Calculated properties

Task: estimate the vdW-DF-cx result for a (10-10) slab of hcp nickel (film 8.5 angstroms in thickness).
Answer: total magnetic moment per atom 0.65 μB/atom

Q: What does rSCAN give for a neutral N vacancy in willemite-II silicon nitride (28-atom host supercell)?
A: The net μ_spin per cell is 1 μB and the max. atomic spin moment ms is 0.110 μB.

Q: What does PBE+D3 give for a (0001) slab of ilmenite-type zinc metastannate (film 14.0 angstroms in thickness)?
A: The ionization potential (IP) is 6.75 eV.

Task: estimate the PBEsol result for a neutral O vacancy in spinel Rh2MnO4 (28-atom host supercell).
Answer: net μ_spin per cell 0.000 μB and max. atomic spin moment ms 4.284 μB

Experiment gives Mo2S3Se (alloy, P63/mmc) an optical gap of 1.79 eV (1 layer, photoluminescence).
Task: estimate the LDA result for a 2D sheet of Mo2S3Se (Pm, No. 6) (2L).
Answer: calculated VBM–CBM gap 0.99 eV

Measurements on Al2O3 (amorphous) find an electron affinity of 3 eV.
Q: What does HSE06@PBE give for the (0001) surface of alpha-Al2O3 (R-3c) (8.7 Å film)?
A: The conduction band minimum below the vacuum level is 1.42 eV.

Task: estimate the r²SCAN result for a (0 1 0) slab of ZnMgO2 (Pmc2_1, No. 26) (film 5.6 angstroms in thickness) (remark: doubtful: it includes the strain energy of another functional's geometry).
Answer: E_surf 1.35 J/m2

Q: What does PBE+D4 give for a (11-20) slab of GaCuAsBr (R3m, No. 160) (film 6.1 angstroms in thickness)?
A: The calculated VBM–CBM gap is 0.98 eV.

Task: estimate the r²SCAN result for MoWTaAs2P (Cm, No. 8) (remark: doubtful: it includes the strain energy of another functional's geometry).
Answer: ΔE_mix vs. Amm2 TaWMoP3 and Amm2 TaWMoAs3 19.25 meV/atom

Task: estimate the PBEsol result for a 2D sheet of MoSe2 (molybdenum diselenide).
Answer: conduction band minimum below the vacuum level 3.77 eV

Q: What does PBEsol give for the (0001) surface of ZrTi3 (P63/mmc) (4.7 Å film)?
A: The DOS within ~0.2 eV of EF is 1.612 states/eV per atom.

Task: estimate the PBE result for the (11-20) surface of AuNiSb2 (P-3m1) (8.4 Å film) (remark: doubtful).
Answer: DOS within ~0.2 eV of EF 0.503 states/eV per atom

Task: estimate the PBE result for Cu3PS4 (copper thiophosphate) (Pmn2_1, No. 31).
Answer: ΔHf -0.28 eV atom⁻¹

Q: What does PBEsol give for MnVSi4 (C2/m, No. 12)?
A: The DOS within ~0.2 eV of EF is 0.345 states/eV per atom.

Q: What does PBE+D3(BJ) give for an As dopant on a Se site in Ga2TeSe (P-6m2, No. 187) (dopant: As, 12.5%) (remark: doubtful: the moment doesn't fit the electron count, so bands are partly filled on this k-mesh)?
A: The net μ_spin per cell is 0.540 μB and the max. atomic spin moment ms is 0.030 μB.

Task: estimate the PBE0 result for Au substituting for Mg (next to 6 Br) in Mg2Br3I (P3m1) (1 in 8).
Answer: calculated largest eigenvalue gap in the neighborhood of the Fermi level 2.933 eV, calculated highest occupied to lowest unoccupied eigenvalue gap 0.536 eV, net μ_spin per cell 1 μB and max. atomic spin moment ms 0.351 μB

Q: What does PET-OMat-S (machine-learned potential) give for a 2D sheet of SnNb3Se2S6?
A: The ΔHf is -0.75 eV atom⁻¹.

Task: estimate the PET-OMAD-S (machine-learned potential) result for CaSrSTe (R3m, No. 160).
Answer: volume per atom 28.7 Å³ per atom

Experiment gives bulk In2O3 (bixbyite, Ia-3) a band gap of 2.9 eV.
Task: estimate the r²SCAN result for a (0001) slab of corundum-type indium oxide (R-3c, No. 167) (film 7.3 angstroms in thickness).
Answer: calculated lowest direct band-gap energy E_dir 2.086 eV

Task: estimate the PBE+D3(BJ) result for α′-InAg3 (Pm-3m, No. 221).
Answer: DOS within ~0.2 eV of EF 0.306 states/eV per atom and mean magnitude of the group velocity on the Fermi surface 12.32 10⁵ m/s

Measurements on bulk CdGeAs2 (I-42d) find a band gap of 0.53 eV.
Q: What does PBE give for a (1 1 0) slab of chalcopyrite cadmium germanium arsenide (film 4.2 angstroms in thickness)?
A: The calculated lowest direct band-gap energy E_dir is 0.983 eV.

Task: estimate the WC result for Sn4Pd (Ccce, No. 68).
Answer: DOS within ~0.2 eV of EF 0.329 states/eV per atom

Q: What does MACE-MPA-0+D3(BJ) (machine-learned potential) give for a neutral S-on-Se antisite (site 2 of 2) in Sn2S3Se (Cm) (24-atom cell, from the pure elements)?
A: The defect formation enthalpy ΔHf is -0.24 eV.

Q: What does AM05 give for the (010) surface of NbMo (Cmmm) (13.8 Å film)?
A: The electron work function is 4.09 eV.